1. Ge₅Si₁₀C (#156), -1% (0001) biaxial strain: PET-OMAD-S (machine-learned potential) volume 19.3 A^3/atom
2. Al₃GaMg₂O₈ (#160), -1.2% (10-10) biaxial strain: PBEsol volume 9.5 A^3/atom
3. Cu₇W₆ (#166): PBEsol volume 13.1 A^3/atom
4. Ag₇Ni (#225): MACE-MPA-0 (machine-learned potential) volume 17.2 A^3/atom
5. Mn₂Zr₂CSn₂ (#139): r2SCAN (remark: doubtful) volume 18.1 A^3/atom
6. zinc sulfide (ZnS) (#156), P = 2 GPa: r2SCAN volume 19.1 A^3/atom; vs measured: ZnS (10-layer polytype, P63mc) at ambient pressure: volume 19.76 Å³/atom (diffraction)
7. tetragonal lanthanum niobate: HSE06 volume 14.1 A^3/atom; vs measured: LaNbO4 (C2/c): volume 13.95 Å³/atom (diffraction)
8. Zn₃MgSe₄ (#156): r2SCAN+D4 volume 23.4 A^3/atom
9. Hg₃S₂Se (#186), +1% (0001) biaxial strain: r2SCAN volume 27.6 A^3/atom
10. TaZr₄N₄ (#87), +2% (001) biaxial strain: PBEsol volume 13.1 A^3/atom
11. CrTa4NbB6 (P2/m): PET-OMat-S (machine-learned potential) volume 11.7 A^3/atom
12. Fe2PtPd4Ni5 (Pm): EAM (force field) volume 12.7 A^3/atom
13. Ga₃BP₄ (#115), ordered P-4m2 structure: PET-OMAD-S (machine-learned potential) volume 17.7 A^3/atom
14. Y₃Ba₇S₂ (#65): PBEsol volume 43.8 A^3/atom
15. magnesium hexafluorozirconate (MgZrF₆) (#123), +1.6% (001) biaxial strain: LDA volume 16.6 A^3/atom
16. C₁₄H₁₄N₄O₄ (#2), +3% (001) biaxial strain: rVV10 volume 9.4 A^3/atom; vs measured: unstrained C14H14N4O4 (P-1): volume 9.93 Å³/atom (298 K, diffraction)